[vdW-DF2] YLF (LiYF4): elastic constant C33 = 151 GPa, elastic constant C44 = 37.8 GPa, elastic constant C66 = 26.5 GPa; vs experiment: C33 = 156 GPa (tetragonal, single crystal, 298 K), C44 = 40.9 GPa (single crystal), C66 = 17.7 GPa (tetragonal, single crystal, 298 K)
[optB88-vdW] CuSe3Br (space group Pmna): lattice constant a = 14.546 Å, lattice constant b = 4.591 Å, lattice constant c = 7.697 Å; vs experiment: a = 14.363, b = 4.488, c = 7.696 Å (diffraction, on the paper's own axes)
[hybrid DFT (HSE06)] CsTa3O6(SeO3)2 (space group P-3m1): lattice constant a = 5.535 Å, lattice constant c = 10.892 Å; vs experiment: a = 5.515, c = 10.571 Å (293 K, diffraction)
[r2SCAN+rVV10] spherocobaltite (CoCO3): cohesive energy = 5.68 eV per atom
[r2SCANh] CuSiO3·H2O dioptase: computed least direct gap = 3.44 eV; vs experiment: band gap = 3.8 eV (rhombohedral dioptase, hexahydrate, powder, 300 K, UV-VIS reflectance)
[r2SCAN+D3] CrF3 (space group R-3c) (remark: D3 may have made this false): spin moment of Cr = 2.38 μB; vs experiment: ordered moment = 3 μB (for Cr, 4.2 K)
[revPBE] La3CuGeSe7 (space group P6_3): volume = 27 Å³ per atom; vs experiment: volume = 25.46 Å³/atom (diffraction)
[optB88-vdW] CaAl4O7 (space group C2/c): computed least direct gap = 4.08 eV